| Formula | Space group | Case | Method | Remark | Result | experiment |
|---|---|---|---|---|---|---|
| PbHfSe3 | Amm2 | - | DFT-PBEsol | - | lowest optical phonon at the zone centre (negative if imaginary) -30.98 cm⁻¹; reflectance at 589 nm 47.79 %; refractive index at 589 nm 4.298; extinction coefficient at 589 nm 2.205; refractive index at 193 nm 1.507; onset of strong absorption (10 per μm) 1.538 eV | - |
| triclinic AgAl3Cu3 | P1, No. 1 | P1 ordering, 42% unlike pairs | PET-OMAD-S (machine-learned potential) | - | energy relative to the P1 order with 50% unlike pairs 2.574 meV/atom | - |
| HfTa3V4 | P4/mmm | on the lattice of HfTa3Mo4 | DFT-r2SCAN | - | density of states within about 0.2 eV of the Fermi level 1.760 states/eV per atom | - |
| α-aluminium hydride | - | pressure: 20 GPa | HSE06@PBE | - | computed band gap 3.9 eV | AlH3 (R-3c) at ambient pressure: optical gap = 3.72 eV (powder, UV-vis diffuse reflectance absorption edge) |
| tetragonal Ag2InSc3 | P4/mmm, No. 123 | - | DFT-PBEsol | without LO-TO splitting | highest zone-center phonon frequency 217 cm-1 | - |
| tetragonal LaNd2OSn | P4/mmm, No. 123 | biaxial ε∥ = -1%, (001) plane | DFT-HSE06 | - | spin polarisation near the Fermi level 34.94 %; largest spin moment on one atom 3.119 μB; mean in-plane stress, positive in tension -0.976 GPa | - |
| hexagonal CuGeLa | P-6m2, No. 187 | (0001)-plane biaxial strain: +1.5%, cell clamped out of plane | MACE-MPA-0 (machine-learned potential) | - | energy relative to the unstrained cell 4.754 meV/atom; mean in-plane stress, positive in tension 2.199 GPa | - |
| Zr8OsRu | P-1 | +1.6% uniaxial strain along [001] | DFT-HSE06 | - | density of states within about 0.2 eV of the Fermi level 0.905 states/eV per atom; energy relative to the unstrained cell 3.498 meV/atom; uniaxial stress, positive in tension 3.012 GPa | - |
| orthorhombic BaCuTe3Y | Cmcm, No. 63 | - | DFT-PBEsol | - | onset of strong absorption (10 per μm) 2.079 eV; reflectance at 589 nm 37.80 %; refractive index at 589 nm 4.128; extinction coefficient at 589 nm 0.502; refractive index at 193 nm 1.456; extinction coefficient at 193 nm 2.141 | - |
| orthorhombic HgMg3S3Se | Amm2, No. 38 | - | DFT-PBEsol | - | hole mass (harmonic mean over directions) 0.458 m_e; shear modulus (Hill average) 16.45 GPa; Young's modulus (Hill average) 44.92 GPa; Poisson's ratio (Hill average) 0.365; longitudinal speed of sound in a polycrystal 4.482 km/s | - |
| trigonal O9PbSn2Sr3 | P-3m1, No. 164 | pressure: 4 GPa | DFT-HSE06 | - | change in volume -2.411 % | - |
| α-silver gallate | R-3m, No. 166 | - | MVS | doubtful | hole mass (harmonic mean over directions) 0.762 m_e | - |
| rhombohedral Au6Pd | R-3m, No. 166 | - | PET-OMat-S (machine-learned potential) | - | formation energy 0.0 eV/atom | - |
| rhombohedral CSi4Sn3 | R3m, No. 160 | pressure: 1 GPa | DFT (LDA) | - | computed band gap 0.0 eV | - |
| tetragonal CCoY | P42/mmc, No. 131 | - | HSE12s | - | density of states within about 0.2 eV of the Fermi level 0.207 states/eV per atom; spin polarisation near the Fermi level -46.54 %; largest spin moment on one atom 2.233 μB | - |
| trigonal AsCaO6Sb | P-31m, No. 162 | - | mBJ | - | mean electron effective mass 0.75 m_e | - |